Calculated properties

With B3PW91, we obtain for Sn2SiGeO8 (I-4m2) a computed band gap of 3.83 eV. Calculations on LiScCl4 (P2/m) with rVV10 (remark: without LO-TO splitting) yield a highest zone-center phonon frequency of 366 cm⁻¹. With r2SCAN, we obtain for IrNbTi<sub>2</sub> (Ama2) a density of 9.855 g/cm³, a mean distance to the nearest neighbour of 2.588 Å, a lattice constant a of 5.094 Å, a lattice constant b of 7.112 Å, a lattice constant c of 7.085 Å and a mean distance from the Ti site to its 14 nearest neighbours of 2.930 Å. With MACE-MPA-0 (machine-learned potential), we obtain for Ir<sub>3</sub>Ti (P6<sub>3</sub>/mmc) a volume of 14.5 Å³ per atom. In the lab, Ir3Ti (Pm-3m) shows a volume of 14.21 Å³/atom (diffraction). With r2SCAN, we obtain for titanium(IV) oxide (TiO<sub>2</sub>) (Pa-3) (on the lattice of GeO2) a mean distance to the nearest neighbour of 1.918 Å and a mean distance from the Ti site to its 6 nearest neighbours of 1.918 Å. Calculations on 1T-HfS2 (P-3m1) (+3.6% shear strain between [1-100] and [11-20]) with PET-OMat-S+D3(BJ) (machine-learned potential) yield an energy relative to the unstrained cell of 4.794 meV/atom and a shear stress of 2.004 GPa. Calculations on SnSiO<sub>4</sub> (I-4) with r2SCAN yield a volume of 17.9 Å³ per atom. Calculations on GaIn<sub>3</sub>SeS<sub>3</sub> (Pm) (-2% biaxial strain in the (001) plane) with PBEsol (remark: doubtful: it relaxed to a cell whose proportions differ from the given one's by over 8%; without LO-TO splitting) yield a highest zone-center phonon frequency of 325 cm⁻¹.